When rhombohedral LuInGa2O6 (space group R3, #146) (-0.8% biaxial strain in the (0001) plane) is calculated with GGA-PBEsol, the strain component in the direction normal to (0001) is 0.716 %.
We ran MACE-MPA-0 (machine-learned potential) on Ti3C2Ge (space group P63/mmc) (+1.5% biaxial strain in the (0001) plane) and found that its strain energy is 7.154 meV per atom and its mean biaxial stress (tension positive) is 5.986 GPa.
When L12 TiPt3 (-0.5% biaxial strain in the (110) plane) is calculated with GGA-PBE (remark: doubtful: the k-mesh, or the interpolation on it, may be too coarse), the average DOS within approximately ±0.2 eV of the Fermi level is 0.333 states/eV per atom.
We ran GGA-PBEsol on sinoite (Si2N2O) (-1.2% biaxial strain in the (010) plane) (remark: without LO-TO splitting) and found that its highest phonon wavenumber at q = 0 (without LO–TO splitting) is 1076 cm-1.
We ran PET-OMat-S (machine-learned potential) on trigonal Mg3Cu3S5Se (space group P3m1, #156) and found that its elastic stiffness constant C44 is 7.62 GPa, its Hill-averaged Poisson ratio is 0.402, its polycrystalline longitudinal elastic wave velocity v_l is 4.884 km s⁻¹, its polycrystalline transverse sound velocity is 1.974 km s⁻¹ and its Debye temperature from elastic wave velocities is 241.4 K.
We ran GGA-PBEsol on monoclinic ZrGeO4 (space group P2/c, #13) and found that its CBM effective mass is 1.58 m_e.
When Mg2Zn3O5 (space group R3m) is calculated with r2SCAN meta-GGA, the CBM effective mass is 0.26 m_e.
When orthorhombic MnCoPd2 (space group Pmmm, #47) is calculated with r2SCAN meta-GGA, the total magnetic moment per atom is 0.00 μB per atom.
We ran DFT-LDA on monoclinic Mg2Cd2ZnHgTe6 (space group C2, #5) (+1% biaxial strain in the (100) plane, other dimensions held) and found that its harmonic average of the effective mass of holes over crystal directions is 0.182 m_e, its strain energy is 1.842 meV per atom and its mean biaxial stress (tension positive) is 0.912 GPa.
When tetragonal TiMoRu2 (space group P4/mmm, #123) is calculated with AM05, the average DOS within approximately ±0.2 eV of the Fermi level is 0.744 states/eV per atom and the Fermi-surface average of v_F is 4.368 10⁵ m/s.
When orthorhombic SnSiO4 (space group Cmmm, #65) (+1% biaxial strain in the (010) plane) is calculated with GGA-PBEsol (remark: without LO-TO splitting), the highest phonon wavenumber at q = 0 (without LO–TO splitting) is 807 cm-1.
When tetragonal Hf2ZrSiO8 (space group I-4m2, #119) is calculated with LAK, the harmonic average of the effective mass of holes over crystal directions is 2.996 m_e.
When hexagonal MoRu (space group P-6m2, #187) (at 2.5 GPa) is calculated with r2SCAN meta-GGA, the mean atomic volume is 14.4 Å^3/atom.
We ran GGA-PBEsol on trigonal AgAlO2 (space group P3m1, #156) and found that its E_form is -1.60 eV per atom.
When a sheet of SnW2S3Se3 is calculated with rVV10, the average DOS within approximately ±0.2 eV of the Fermi level is 0.529 states/eV per atom.
We ran WC on a two-dimensional (2D) nanosheet of BiSbS3 and found that its calculated minimum direct energy gap is 1.496 eV.
We ran GGA-PBEsol on WTiP2Cl2 (space group P-6m2) (remark: doubtful: it includes the strain energy of another functional's geometry) and found that its E_form is -0.14 eV per atom.
When tetragonal Ba3Nb2SnO9 (space group P4/mmm, #123) is calculated with GGA-PBE (remark: doubtful: it includes the strain energy of another functional's geometry), the E_form is -2.54 eV per atom.
We ran rSCAN on α-NiS (space group P63/mmc) and found that its average DOS within approximately ±0.2 eV of the Fermi level is 0.620 states/eV per atom and its Fermi-surface average of v_F is 3.501 10⁵ m/s.
We ran SevenNet-l3i5 (machine-learned potential) on AgCuAl (space group R3m) and found that its mean atomic volume is 15.1 Å^3/atom.
We ran HSE06 hybrid DFT on a two-dimensional (2D) nanosheet of TiBr3 (on the lattice of TiCl3) (remark: doubtful: this k-mesh is coarse for a metal) and found that its IP is 6.60 eV.
When K2AgBi (space group Cmcm) (+1.5% uniaxial strain along [100]) is calculated with PET-OMAD-S (machine-learned potential), the mean atomic volume is 34.9 Å^3/atom. As measured, unstrained K2AgBi (C2221) has a volume of 35.01 Å³/atom (diffraction).
When rhombohedral Cd2TiGeO6 (space group R3, #146) (-1% biaxial strain in the (0001) plane) is calculated with GGA-PBE, the strain energy is 2.632 meV per atom and the mean biaxial stress (tension positive) is -3.333 GPa.
We ran GGA-PBEsol on rock-salt InN (space group Fm-3m, #225) and found that its mean atomic volume is 12.5 Å^3/atom. Experiment gives InN (P63mc) a volume of 15.39 Å³/atom (diffraction).